DFT results

ferroelectric lithium metaniobate was studied in GGA-PBEsol, where its total-energy difference E − E_C2/c equals -42.00 meV per atom. pyrochlore cadmium pyrotantalate (+6.75% shear strain between [001] and [110]) was studied in PET-OMat-S+D3(BJ) (machine-learned potential), where its strain energy per atom equals 17.22 meV per atom and its shearing stress equals 6.278 GPa. Within PBE+D3(BJ), InGaSeS [P3m1] (at 3 GPa) is found to have a volumetric strain of -7.312 %. Within vdW-DF-cx, CdZnW2O8 [P2] (-3% biaxial strain in the (001) plane, other dimensions held) (remark: doubtful) is found to have a directionally averaged hole effective mass (harmonic mean) of 1.034 m₀. Within GGA-PBE, a sheet of WMoS4 (+2% biaxial strain in its plane) is found to have a valence band maximum below the vacuum level of 5.71 eV. Al5P4As [I-4, #82] (-3% biaxial strain in the (001) plane, other dimensions held) was studied in GGA-PBEsol, where its low-frequency dielectric constant equals 10.4. Within MACE-MPA-0 (machine-learned potential), Pb3SnHf2O9 [P4/mmm] is found to have a lowest zone-center optical phonon frequency (negative if imaginary) of -107.3 cm^-1. Within GGA-PBE, SnSi5C6 [P3m1, #156] is found to have a cell length a of 3.177 Å, a cell length c of 15.68 Å, a D_calc of 4.014 g cm⁻³ and a ⟨dNN⟩ of 1.908 Å. Na2SrSiS4 [I-42m, #121] was studied in PET-MAD-S 1.6 (machine-learned potential), where its cell volume per atom equals 23.4 Å3/atom. wurtzite-derived magnesium germanium nitride was studied in r²SCAN, where its calculated VBM–CBM gap equals 3.55 eV. Measurements on MgGeN2 (Pna21) find a band gap of 4.28 eV (film, optical transmittance). carbon (C) [Fd-3m, #227] was studied in r²SCAN, where its orientationally averaged electronic relative permittivity εr,∞ equals 5.779, its direction-averaged n(0) equals 2.404 and its extraordinary minus ordinary refractive index equals 0.000. As measured, it has an electronic permittivity of 5.7 (diamond, square of refractive index) and a refractive index of 2.4 (diamond, 293 K). As measured, C (graphite, P63/mmc) has a size of the birefringence of 0.5 (single crystal). Hf3ZrN2 [Amm2, #38] (-2% biaxial strain in the (001) plane) was studied in PET-OMAD-S (machine-learned potential), where its strain energy per atom equals 15.86 meV per atom and its average in-plane stress (σxx + σyy)/2 (tensile > 0) equals -8.447 GPa. Within MACE-MPA-0+D3(BJ) (machine-learned potential), ditantalum pentoxide (Ta2O5) [Cmmm, #65] (+0.8% biaxial strain in the (001) plane) is found to have a cell volume per atom of 14.3 Å3/atom. Experimentally, unstrained Ta2O5 (Pmmm) has a volume of 12.73 Å³/atom (diffraction). WMo2O6 [P3m1, #156] was studied in LDA, where its calculated VBM–CBM gap equals 0.42 eV. Within GGA-PBE, a sheet of titanium(IV) selenide (TiSe2) is found to have a density of states within about 0.2 eV of the Fermi energy of 0.273 states/eV per atom. Pb2ZrTiO6 [P4/mmm] (on the lattice of Ba2ZrTiO6) was studied in MACE-MPA-0 (machine-learned potential) (remark: without LO-TO splitting), where its maximum zone-center phonon frequency (no LO-TO splitting) equals 700 cm^-1. Within GGA-PBEsol, MgGeZn4O6 [P3m1, #156] (remark: doubtful: it includes the strain energy of another functional's geometry) is found to have a formation energy from the elements of -1.58 eV atom⁻¹. Y4Co9Si5 [R-3m, #166] was studied in GGA-PBE, where its net spin moment equals 0.00 Bohr magnetons per atom. W4S3Se5 [P3m1] (P3m1 order with 25% unlike pairs) was studied in GFN1-xTB (tight binding), where its cell volume per atom equals 18.1 Å3/atom. Cu3NiAl4 [R3, #146] was studied in GGA-PBE, where its density of states within about 0.2 eV of the Fermi energy equals 0.261 states/eV per atom. cadmium(II) telluride (CdTe) [P63/mmc, #194] was studied in RPBE+D3, where its density of states within about 0.2 eV of the Fermi energy equals 0.177 states/eV per atom and its mean carrier speed at the Fermi energy equals 4.633 10⁵ m/s. Within r²SCAN, GeBi2S2Te2 [R3m] (remark: doubtful: it includes the strain energy of another functional's geometry) is found to have a formation energy from the elements of 0.05 eV atom⁻¹. CoPd2Si6 [Immm, #71] was studied in GGA-PBE, where its lowest zone-center optical phonon frequency (negative if imaginary) equals 89.41 cm^-1. Within r²SCAN, ReTe2 [P-3m1] (remark: doubtful: it includes the strain energy of another functional's geometry) is found to have an energy relative to the 2H phase of 79.44 meV per atom. Within PET-OMat-S (machine-learned potential), LiMg6MnO8 [P4/mmm, #123] (+1% biaxial strain in the (100) plane) is found to have a cell volume per atom of 9.7 Å3/atom. Within TPSS, a sheet of PbI2 is found to have a lowest zone-center optical phonon frequency (negative if imaginary) of 57.95 cm^-1. Within GGA-PBE, In2ScAlO6 [Cm, #8] (-1% uniaxial strain along [100]) is found to have a cell volume per atom of 12.2 Å3/atom. HfPt2Se6 [P-3m1] (+0.5% uniaxial strain along [1-100]) was studied in PBE+D3(BJ), where its cell volume per atom equals 21.6 Å3/atom. Within GGA-PBE, aluminium arsenide (AlAs) (-1% biaxial strain in the (001) plane) is found to have a calculated VBM–CBM gap of 1.42 eV. When unstrained AlAs (zincblende, F-43m) is measured, the band gap is 2.23 eV (0 K). InGaPSb [R3m, #160] (+1.5% biaxial strain in the (0001) plane) was studied in PBE0, where its calculated VBM–CBM gap equals 1.25 eV. Within WC, NaLi7O4 [Cm] (+1% biaxial strain in the (010) plane) (remark: doubtful) is found to have a directionally averaged hole effective mass (harmonic mean) of 2.164 m₀. Within GGA-PBEsol, hafnium(IV) oxide (HfO2) [Pca21, #29] (+3% biaxial strain in the (001) plane) is found to have a maximum first-shell O–neighbour separation r_max of 2.336 Å and a (001) out-of-plane strain of -1.669 %.